formula & space group & system & expt. & functional & remark & result \\
\hline
Ti3Al & #139 & - & Ti3Al (P63/mmc): formation enthalpy -23.5 kcal/mol, or -0.255 eV/atom (298 K) & DFT-PBEsol & - & formation energy -0.26 eV per atom \\
Ag2Se & #225 & - & - & DFT-r2SCAN & - & arithmetic mean of the Voigt and Reuss shear moduli 3.63 GPa; VRH-averaged elastic modulus E 10.69 GPa; C11 66.58 GPa; C12 63.57 GPa; C44 6.46 GPa; ν_H 0.472 \\
BaSiO3 & #38 & biaxially strained by +2% in the (001) plane & - & RPBE & - & volume 14.5 Å3/atom \\
Zr4CdAlC2 & #187 & biaxially strained by +0.75% in the (0001) plane & - & DFT-PBEsol & - & density of states N(E) averaged over approximately E_F ± 0.2 eV 0.599 states/eV per atom \\
Sr2ZrTiO6 & #123 & - & - & DFT-PBE & doubtful & hole conductivity effective mass (directional harmonic mean) 1.312 mₑ \\
Co6ZrSiGe5 & #187 & ε_[1-100] = +1.5%, uniaxial & - & PET-OMat-S (machine-learned potential) & - & strain-induced change in total energy 2.139 meV per atom; uniaxial stress (tension positive) 3.529 GPa \\
TiGeO4 & Cmmm & - & - & rSCAN & - & computed minimum direct energy gap 1.641 eV \\
SiO2 & P6322 & +2.4% biaxial strain in the (0001) plane & unstrained SiO2 (P3121): volume 12.56 Å³/atom (diffraction) & SevenNet-0+D3(BJ) (machine-learned potential) & - & volume 16.4 Å3/atom \\